DFT results

According to PBEsol, D022-TiGa3 (under biaxial strain of +0.8% in the (100) plane) has an atomic volume of 15.3 Å³/atom. As measured, unstrained TiGa3 (I4/mmm) has a volume of 15.75 Å³/atom (diffraction).

According to PBEsol, cubic EuPdCdCu (F-43m) has an atomic volume of 19.1 Å³/atom.

At the PBEsol level, cinnabar-type mercury(II) selenide (P3_121) shows an atomic volume of 25.4 Å³/atom. Experimentally, HgSe (F-43m) has a volume of 28.15 Å³/atom (diffraction).

According to PBEsol, Sn3Si4C5Ge2 (Cm) (-1.6% biaxial strain in the (001) plane) has an atomic volume of 14.7 Å³/atom.

At the PBE level, CoIr2Si6 (P-3m1) (-1% uniaxial strain along [1-100]) shows an atomic volume of 14.7 Å³/atom.

According to GFN1-xTB (tight binding), trigonal Ga2Al4SbAs5 (P3m1) has an atomic volume of 23.1 Å³/atom.

According to CHGNet 0.3.0 (machine-learned potential), CdMgSSe (P3m1) (+1% uniaxial strain along [1-100]) has an atomic volume of 26.6 Å³/atom.

At the PET-MAD-S 1.6 (machine-learned potential) level, trigonal Ta2W2MoN5 (P3m1) (under biaxial strain of +2.4% in the (0001) plane) shows an atomic volume of 10.8 Å³/atom.

According to PET-MAD-S 1.6 (machine-learned potential), trigonal Ga2NP (P3m1) has an atomic volume of 15.6 Å³/atom.

According to MACE-MPA-0 (machine-learned potential), Nb5MoN6 (P-6m2) (-0.8% biaxial strain in the (0001) plane) has an atomic volume of 10.6 Å³/atom.

According to PBE, KLaTi2O6 (Amm2) has an atomic volume of 12.3 Å³/atom.

At the PBE level, wurtzite MgTe (P63mc) (+1.6% biaxial strain in the (11-20) plane) shows an atomic volume of 35.0 Å³/atom. In the lab, unstrained MgTe (P63mc) shows a volume of 33.00 Å³/atom (diffraction).